Calculated properties

YOCl (R-3m)
functional: r2SCAN+rVV10
volume per atom: 19.1 Å3/atom
measured: YOCl (P4/nmm): volume 16.75 Å³/atom (diffraction)

FrLiHgTe₂ (I4̄m2)
functional: PET-MAD-S 1.6 (machine-learned potential)
volume per atom: 35.2 Å3/atom

Cu₅Co₆Ga (Cmmm)
functional: GGA-PBEsol
volume per atom: 11.1 Å3/atom

Pb₄SnSe₂Te₃ (R3m)
functional: PET-OMAD-S (machine-learned potential)
volume per atom: 30.9 Å3/atom

MgCdZnSe₃ (P6₃mc), P = 6 GPa
functional: HSE
volume per atom: 23.8 Å3/atom

tetragonal SrZrO3 (I4/mcm), at 6 GPa
functional: HSE
volume per atom: 13.4 Å3/atom
measured: SrZrO3 (Pnma) at ambient pressure: volume 13.79 Å³/atom (diffraction)

lead zinc tungstate (I4/m), P = 6 GPa
functional: GGA-PBEsol
volume per atom: 12.2 Å3/atom

CsNa₂TaSe₃O (Cm), P = 3 GPa
functional: PET-OMat-S (machine-learned potential)
volume per atom: 26.2 Å3/atom

Y₂ZnIn (Amm2)
functional: GGA-PBEsol
volume per atom: 24.6 Å3/atom

Cd₂TeSO₈ (P4̄m2)
functional: GGA-PBEsol
volume per atom: 27.2 Å3/atom

MnIr₄Ge₆ (I4̄2m)
functional: GAM
remark: not the ground state
volume per atom: 17.9 Å3/atom

AgCdPS4 (I-4)
functional: DFT-LDA
volume per atom: 22.3 Å3/atom